NbSiC₂ [P-4m2] | RPBE | V/N: 13 Å³/atom
PbHgBr4, sheet, on the lattice of CdHgBr4 | HSE06@PBE | valence band maximum below the vacuum level: 7.0 eV
In₅AlP₆ [P-4m2] | PBEsol | bulk modulus K: 70 GPa
Ge₂BiSbS₅ [R3m], +1.6% uniaxial strain along [0001] | rev-vdW-DF2 | theoretical band gap: 0.0 eV
h-BN [P63/mmc], -1.5% biaxial strain in the (0001) plane | HSE06@PBE | theoretical band gap: 5.0 eV; vs measured: unstrained BN (h-BN, P63/mmc): band gap 6.1 eV
Al₂NP [R3m] | revPBE (remark: without LO-TO splitting) | top zone-centre optical mode: 622 cm^-1
RhPt [P-6m2], at 8 GPa | PBEsol | DOS near E_F (about ±0.2 eV): 1.921 states/eV per atom | Fermi-surface average of v_F: 3.320 10⁵ m/s
GaAl₅N₆ [P3m1] | PW91 | theoretical smallest direct gap: 3.584 eV
V₅C₂N₃ [R-3m], at 8 GPa | PET-OMat-S (machine-learned potential) | V/N: 9 Å³/atom
Tm₂Pr₃Ni₂Cd₄ [Pbam] | PBE | V/N: 24 Å³/atom
InPS₄ [I-4], +1.5% biaxial strain in the (100) plane | HSE06@PBE | theoretical smallest direct gap: 3.495 eV; vs measured: unstrained InPS4 (I-4): band gap 3.44 eV
CdMnTe₂ [Cm] | r2SCAN0 | largest atomic spin magnetic moment: 4.502 Bohr magnetons
In₄Al₂As₅Sb [Cm] | PET-OMAD-S (machine-learned potential) | formation enthalpy: -0.2 eV atom⁻¹
Sr₆CN₂Te [P4/mmm], at 2 GPa | PBEsol | relative volume variation: -3.772 %
AlNO₄ [P6₃mc] | PBE | ρ_calc: 1.932 g/cm3 | mean nearest-neighbor separation: 1.414 Å | a: 5.042 Å | cell length c: 8.199 Å | mean bond length between the N site and its 4 nearest neighbours: 1.351 Å
WMoSe2Te2 [P-6m2], +2.4% biaxial strain in the (0001) plane | PBE+D3(BJ) | strain energy per atom: 14.06 meV atom⁻¹ | half-trace of the in-plane stress tensor (compression negative): 4.282 GPa
Nb₂O₅ [Pbam] | HSE06@PBE | theoretical band gap: 4.4 eV; vs measured: Nb2O5 (phase not stated): band gap 3.4 eV (approximate)
ordered Rh₂Sb₀.₅As₀.₅ [R-3m] | PET-OMat-S (machine-learned potential) | formation enthalpy: -0.4 eV atom⁻¹
rock-salt ZrN [Fm-3m] | r²SCAN | elastic stiffness constant C44: 128.7 GPa | ν_H: 0.246 | longitudinal sound velocity v_l (polycrystalline): 8.127 km/s | transverse elastic wave velocity in the polycrystal: 4.714 km/s | Debye temperature Θ_D from the average sound velocity: 679.0 K; vs measured: C44 138 GPa (rock salt), Poisson's ratio 0.25, Debye temperature 515 K (B1, calorimetric, computed per mole of metal atoms only, low-temperature specific heat)
SnGe₂N₄ [Imma], +0.75% biaxial strain in the (001) plane | LDA | directionally averaged hole effective mass (harmonic mean): 0.739 m_e
Ti₄PtNi₃Si₄ [Pm], +2.4% biaxial strain in the (001) plane, other dimensions held | CHGNet 0.3.0 (machine-learned potential) | strain energy per atom: 14.88 meV atom⁻¹ | half-trace of the in-plane stress tensor (compression negative): 7.032 GPa
ZnO, 2D form | LDA | highest Γ-point phonon frequency of the simulation cell: 590.0 cm^-1
Ti₃TaSi₈ [Cm] | r²SCAN | formation enthalpy: -0.5 eV atom⁻¹
SiO₂ [P6₃22], -0.75% biaxial strain in the (11-20) plane | r²SCAN | conduction-band effective mass: 0.57 m_e; vs measured: SiO2 (amorphous): electron mass 0.5 m_e (film, tunnelling effective mass, thermally grown thin oxide, Fowler-Nordheim tunnelling)